First-principles data

According to hybrid DFT (HSE06), Ba2SrPbS4 [P2/m, #10] (in the Ba2SrPbSe4 lattice) has a theoretical direct band gap of 3.170 eV.
According to hybrid DFT (HSE06), Cr6S [P-31m, #162] has a N(E) within ~0.2 eV of E_F of 0.394 states/eV per atom, a G_Hill of 46.76 GPa, a Young's modulus E in the Hill approximation of 131.7 GPa, an elastic constant C11 of 312.6 GPa, an elastic constant C12 of 222.9 GPa and an elastic constant C13 of 199.5 GPa.
At the PET-MAD-S 1.6 (machine-learned potential) level, CdZnTe2 [I-42d] shows a ΔH_f of -0.59 eV atom⁻¹.
According to DFT (PBEsol), MgCd4S2Se3 [Imm2, #44] ((001)-plane biaxial strain: -3%) (remark: without LO-TO splitting) has a top zone-centre optical mode of 345 1/cm.
At the DFT (PBEsol) level, ordered Mg0.5Zn0.5S [I-42d, #122] (uniaxial strain ε = +3% along [110]) shows an atomic volume of 21.0 A^3/atom.
In experiments on Ga2O3 (C2/m), the formation enthalpy is -1080 kJ/mol (298 K). At the hybrid DFT (HSE06) level, Ga2O3 [R3m, #160] (remark: doubtful: it includes the strain energy of another functional's geometry) shows a ΔH_f of -1.87 eV atom⁻¹.
According to hybrid DFT (HSE06), MgYAuGa [F-43m, #216] has a ΔH_f of -0.67 eV atom⁻¹.
According to HISS, HfTiSn2 [P4/mmm] has a theoretical band gap of 0.00 eV.
At the DFT (PBEsol) level, Sr3SSe2 [Immm, #71] (remark: doubtful) shows a conduction-band effective mass of 0.38 m_0.
At the hybrid DFT (HSE06) level, Ir4In4AlB [C2/m] shows an atomic volume of 16.7 A^3/atom.
According to DFT (r2SCAN), Sc2V2O7 [C2/m, #12] has an atomic volume of 12.7 A^3/atom.
According to MS2, Mo2WAl [Fm-3m, #225] (in the Ti2WAl lattice) has a N(E) within ~0.2 eV of E_F of 0.897 states/eV per atom and a mean Fermi velocity ⟨v_F⟩ of 4.159 10⁵ m/s.
At the PET-OMAD-S (machine-learned potential) level, half-Heusler NbIrSn shows an atomic volume of 19.6 A^3/atom.
Experimentally, Zn2GeO4 (R-3) has a static permittivity of 7.02 (polycrystal, infrared dispersion analysis). At the DFT (r2SCAN) level, Zn2GeO4 [I-42m, #121] shows a total (electronic + ionic) dielectric constant of 7.0.
According to HISS, CsInCl2 [C2/c, #15] (in the CsInBr2 lattice) has a theoretical band gap of 3.74 eV.
According to MS-B86bl, KS8 [I-4m2, #119] has a ΔH_f of -0.03 eV atom⁻¹.
According to DFT (PBEsol), ZrTa2Rh9 [P-3m1, #164] (uniaxial strain ε = +1% along [11-20]) (remark: without LO-TO splitting) has a top zone-centre optical mode of 252 1/cm.
At the DFT (r2SCAN) level, HfCo5 [Cmmm, #65] shows a lattice constant a of 3.589 angstrom, a b lattice parameter of 11.13 angstrom, a cell parameter along the c axis of 3.666 angstrom, a mass density of 10.73 g/cm³ and a mean nearest-neighbour distance of 2.451 angstrom.
At the DFT (PBEsol) level, ordered Cd0.2Zn0.8Te [P3m1, #156] shows a Debye temperature from elastic constants of 205.6 K.
At the DFT (r2SCAN) level, TaIrSi [F-43m, #216] ((001)-plane biaxial strain: -0.75%) shows a min. optical phonon freq. at Γ (imag. as negative) of 202.2 1/cm, an isotropic average of the lattice thermal conductivity tensor at room temperature of 50.10 W/m-K, a κ_L perpendicular to c at room temperature of 50.60 W/m-K, a κ_L along the c axis at room temperature of 49.10 W/m-K and a mean phonon thermal conductivity κ_ph at room temperature, excluding phonon-isotope scattering of 50.69 W/m-K.
According to DFT (r2SCAN), Ni5SiAs [P4/mmm, #123] (uniaxial strain ε = -0.5% along [001]) has a theoretical band gap of 0.00 eV.
According to DFT (PBEsol), BaMgB2O5 [C2, #5] ((100)-plane biaxial strain: -1%) has a theoretical band gap of 4.41 eV.
According to DFT (PBEsol), WAu2Ag [P4/mmm, #123] has a theoretical band gap of 0.00 eV.
According to hybrid DFT (HSE06), InAlGa2As4 [Amm2, #38] has a lattice constant a of 4.092 angstrom, a b lattice parameter of 8.184 angstrom, a cell parameter along the c axis of 11.60 angstrom, a mass density of 4.968 g/cm³ and a mean nearest-neighbour distance of 2.480 angstrom.